Computed values

- Sc₂RhZn₃ (space group R3̄m): DFT-r2SCAN e-ph resistivity at 300 K (I ∥ ab) 36.34 μΩ-cm, phonon-limited resistivity along the c axis at 300 K 46.63 μΩ-cm, λ 0.694, electron mean free path (EMFP) at 300 K 2.891 nm
- Pb₃SnO₆ (space group R3̄), +2% uniaxial strain parallel to [112̄0]: DFT (LDA) average volume per atom 13.9 Å3/atom
- TiSn2S4Se2 (space group P-3m1): rVV10 a 3.713 Å, cell length c 17.71 Å, ρ 4.487 g cm⁻³, nearest-neighbor distance averaged over all atoms 2.605 Å
- Sc₃AlO₆ (space group R3̄): r²SCAN+D3(BJ) orientationally averaged effective hole mass (harmonic average) 2.002 m0
- K₄H₄Te₃S (space group P1): rev-vdW-DF2 (remark: doubtful: it includes the strain energy of another functional's geometry) KHTe–KHS mixing energy (P1 endmembers as reference) 10.86 meV per atom
- VCu₇ (space group Fm3̄m): DFT-HSE06 lowest zone-center optical phonon frequency (negative if imaginary) 96.77 cm-1
- AlTaO₄ (space group F4̄3m): DFT-r2SCAN static relative permittivity 3.5
- GaAl3P3Sb (space group P3m1): DFT-PBEsol shear modulus (VRH average) 36.96 GPa, Young's modulus (Voigt–Reuss–Hill average) 94.98 GPa, C11 123.9 GPa, C12 52.35 GPa, C13 38.82 GPa, C33 156.0 GPa
- CaMgAsCl (space group R3̄m), under 6 GPa pressure: r²SCAN+D3(BJ) average volume per atom 21.4 Å3/atom
- IrPt₇ (space group Fm3̄m): DFT-PBEsol computed energy gap 0.00 eV
- In₃PAs₂ (space group Imm2): r²SCAN0 computed smallest direct gap 1.433 eV [measured: In3PAs2 (alloy, F-43m): band gap 0.7 eV (0 K, transmission edge and photoluminescence)]
- La₄SnSe₃ (space group I4/mmm): DFT-r2SCAN a 6.246 Å, cell length c 12.49 Å, ρ 6.209 g cm⁻³, nearest-neighbor distance averaged over all atoms 3.106 Å, shortest Se nearest-neighbour distance 3.078 Å, maximum first-shell bond length around selenium 3.124 Å